DFT results

We ran r2SCAN on NiSrK2N6O12 [Fm-3, #202] and found that its average volume per atom is 12.9 Å³ per atom. In the lab, it shows a volume of 13.18 Å³/atom (diffraction).
When Li6In5Al [P3m1] (at 2.5 GPa) is calculated with PBE, the average volume per atom is 18.5 Å³ per atom.
We ran PET-OMat-S+D3(BJ) (machine-learned potential) on bismuth tantalum carbide (BiTaC2) [R3m, #160] and found that its average volume per atom is 18.3 Å³ per atom.
We ran PBEsol on barium lead hafnium oxide (BaPbHf2O6) [P4/mmm, #123] (+2.25% (110) biaxial strain) and found that its average volume per atom is 14.5 Å³ per atom.
When Al3P2As [P3m1, #156] is calculated with PBEsol, the average volume per atom is 21.2 Å³ per atom.
We ran MACE-MPA-0 (machine-learned potential) on the Mg-Ce-Cu compound Mg2CeCu9 [P6_3/mmc, #194] (-1% (11-20) biaxial strain) and found that its average volume per atom is 14.8 Å³ per atom.
When ZrSi5N8 [Pm, #6] (+3% (010) biaxial strain) is calculated with PBE, the average volume per atom is 12.2 Å³ per atom.
When SrAl2ZrO6 [R32] is calculated with SCAN, the average volume per atom is 10.2 Å³ per atom.
When PbSi3C2Ge2 [P3m1, #156] is calculated with PBEsol, the average volume per atom is 17.6 Å³ per atom.
We ran SevenNet-l3i5 (machine-learned potential) on lead tellurite [P2_1/m, #11] and found that its average volume per atom is 18.4 Å³ per atom. Measurements on PbTeO3 (C2/c) find a volume of 17.46 Å³/atom (295 K, diffraction).
We ran r2SCAN on Be2RbBO3F2 [R32, #155] and found that its average volume per atom is 12.5 Å³ per atom. When Be2RbBO3F2 (R32) is measured, the volume is 12.53 Å³/atom (293 K, diffraction).
When gamma-TiAl [P4/mmm] (at 6 GPa) is calculated with EAM (force field), the average volume per atom is 16.1 Å³ per atom.
When wurtzite beryllium telluride (+0.75% (0001) biaxial strain) is calculated with PBE, the average volume per atom is 23.0 Å³ per atom.
When InBAl2N4 [Pmm2] is calculated with PBE, the average volume per atom is 10.9 Å³ per atom.
When HfGeSi2O8 [P3m1, #156] is calculated with PBEsol, the average volume per atom is 20.8 Å³ per atom.
We ran EAM (force field) on the W-Mo compound W5Mo2 [Fmmm, #69] (-3% (001) biaxial strain) and found that its average volume per atom is 15.3 Å³ per atom.
We ran PBE on ScB3O6 [C2, #5] and found that its average volume per atom is 11.9 Å³ per atom.
When molybdenum titanium nitride (MoTiN) [Pmn2_1, #31] is calculated with PBE, the average volume per atom is 12.1 Å³ per atom.
When PbFCl-type BaFI (uniaxial strain ε = -2.25% along [110]) is calculated with PBEsol (remark: doubtful: it relaxed to a cell whose proportions differ from the given one's by over 8%), the average volume per atom is 27.6 Å³ per atom. In experiments on unstrained BaFI (P4/nmm), the volume is 28.74 Å³/atom (diffraction).
We ran Tersoff (force field) on ordered Ge0.375Si0.625 [Amm2, #38] and found that its average volume per atom is 21.0 Å³ per atom.
When the Cu-Al compound Cu15Al4 [P4/mmm, #123] (+1.5% (001) biaxial strain) is calculated with PET-OMat-S (machine-learned potential), the average volume per atom is 12.7 Å³ per atom.
We ran GFN1-xTB (tight binding) on Ga3PAs2 [Imm2, #44] (uniaxial strain ε = -2.25% along [001]) and found that its average volume per atom is 23.3 Å³ per atom.
We ran PBEsol on TaTiGe2Si2 [C2, #5] and found that its average volume per atom is 14.9 Å³ per atom.
When the Nb-Al compound NbAl2 [P6/mmm, #191] is calculated with r2SCAN, the average volume per atom is 16.2 Å³ per atom.